Simulation summary

## In3PAsSb (Imm2, orthorhombic)
PET-OMAD-S (machine-learned potential) results
remark: without LO-TO splitting
highest zone-center phonon: 286 cm⁻¹

## tantalum phosphide (I4_1md, tetragonal), at 2 GPa
PET-OMAD-S (machine-learned potential) results
remark: without LO-TO splitting
highest zone-center phonon: 400 cm⁻¹
expt.: TaP (non-centrosymmetric body-centred tetragonal (NbAs type), I41md) at ambient pressure: highest zone-centre phonon = 410.9 cm⁻¹ (single crystal, 300 K, polarized micro-Raman)

## hcp magnesium, +0.5% biaxial strain parallel to (0001)
DFT-PBEsol results
remark: without LO-TO splitting
highest zone-center phonon: 254 cm⁻¹
expt.: unstrained Mg (hcp, P63/mmc): highest zone-centre phonon = 7.23 THz (290 K, Γ3+ mode, from force-constant fit to measured phonon data)

## B2 rhodium aluminide, at 3 GPa
DFT (r2SCAN) results
remark: without LO-TO splitting
highest zone-center phonon: 302 cm⁻¹